At the rVV10 level, VScSe2Te2 (P-6m2, no. 187) shows a net moment of 0.2 μB/atom. According to GW (G0W0@PBE), VScAs2Br2 (Pm, no. 6) (+0.5% axial strain in the [010] direction) has a theoretical smallest direct gap of 1.054 eV. According to DFT (PBEsol), Al2B2N3Sb (P3m1) (at 15 GPa) has a volume of 10 Å³/atom. At the DFT (PBEsol) level, antiperovskite Ca3PbO (Pm-3m) (at 1 GPa) shows a lattice constant a of 4.778 Å, a density of 5.227 g/cm³ and a mean distance to the nearest neighbour of 2.587 Å. Experimentally, Ca3PbO (Pm-3m) at ambient pressure has a = 4.85 Å (single crystal, 295 K, single-crystal X-ray diffraction). According to r2SCAN meta-GGA, ordered InAs0.125P0.125Sb0.75 (Imm2, no. 44) (+1.5% axial strain in the [100] direction) has a longest distance from Sb to its first shell of neighbours of 2.856 Å and a mean transverse strain of -0.435 %. At the Stillinger-Weber (force field) level, Cd3Hg2S2Te3 (Cm) (-1.5% biaxial strain in the (001) plane) shows a volume of 30 Å³/atom. According to DFT (PBE), a nanosheet of molybdenum(IV) sulfide (MoS2) has an ionization energy of 5.9 eV. According to DFT (PBEsol), Mg6S5Se (P3m1) has a static permittivity of 7. At the PBE+D3(BJ) level, MoSeTe (P-3m1) (+1% biaxial strain in the (0001) plane) shows a strain normal to the (0001) plane of -0.420 %. According to DFT-LDA, h-YFO (P63/mmc, no. 194) (under biaxial strain of +4.5% in the (0001) plane) (remark: not the ground state; doubtful) has an energy relative to the unstrained cell of 15.12 meV/atom and a mean in-plane stress, positive in tension of 5.267 GPa. According to DFT (PBEsol), TaHfSi2 (Pmmm, no. 47) has an energy of formation of -0.4 eV/atom. According to HSE06@PBE, ordered MgSi0.5Ge0.5N2 (Pc, no. 7) (under biaxial strain of +1.5% in the (010) plane) has a theoretical band gap of 4.7 eV. At the r2SCAN meta-GGA level, SnTh (Pm-3m, no. 221) shows a density of 9.974 g/cm³, a mean distance to the nearest neighbour of 3.360 Å, a lattice constant a of 3.880 Å and a mean distance from the Sn site to its 8 nearest neighbours of 3.360 Å. According to GFN1-xTB (tight binding), ScGa3O6 (R32, no. 155) has a volume of 10 Å³/atom. At the r2SCAN+rVV10 level, Pb2BiNbO6 (Pmm2) shows a lattice constant a of 3.925 Å, a lattice constant b of 7.927 Å, a lattice constant c of 5.325 Å, a density of 8.141 g/cm³, a mean distance to the nearest neighbour of 2.080 Å and a shortest distance from Pb to its first shell of neighbours of 2.316 Å. At the PW91 level, YPdGaO4 (I4mm) (remark: doubtful) shows a density of states within about 0.2 eV of the Fermi level of 0.141 states/eV per atom. At the DFT (PBEsol) level, ordered SnS1.5Te0.5 (R-3m, no. 166) (-2% axial strain in the [11-20] direction) (remark: doubtful: the gap is so narrow that the bands may be crossed or inverted) shows a theoretical smallest direct gap of 0.162 eV. According to DFT (PBE), TaNbP2 (R-3m) has a volume of 16 Å³/atom. According to DFT (PBEsol), Cs4Si3Se3 (Fmm2, no. 42) has an energy of formation of -0.5 eV/atom. At the PBE+D3(BJ) level, SnZnO2 (P4mm, no. 99) shows a hole mass (harmonic mean over directions) of 1.162 m_e. At the DFT (PBE) level, elemental iron (Fe) (I4/mmm, no. 139) shows a volume of 11 Å³/atom. In experiments on Fe (Im-3m), the volume is 11.76 Å³/atom (298 K, diffraction). At the DFT (PBE) level, Mo3VP4 (Pmm2, no. 25) shows a lattice constant a of 3.216 Å, a lattice constant b of 6.376 Å, a lattice constant c of 5.576 Å, a density of 6.719 g/cm³, a mean distance to the nearest neighbour of 2.432 Å and a shortest distance from P to its first shell of neighbours of 2.420 Å. According to PET-OMAD-S (machine-learned potential), monoclinic HfO2 (P21/c) (-1.5% uniaxial strain along [010]) has a volume of 11 Å³/atom. As measured, unstrained HfO2 (P21/c) has a volume of 11.53 Å³/atom (diffraction). At the HSE06@PBE level, stishovite (silicon dioxide) (sheared by +2.4% between the [100] and [001] axes) shows a theoretical band gap of 7.8 eV. As measured, unstrained SiO2 (P42/mnm) has an optical gap of 8.75 eV (single crystal, 290 K, optical absorption threshold).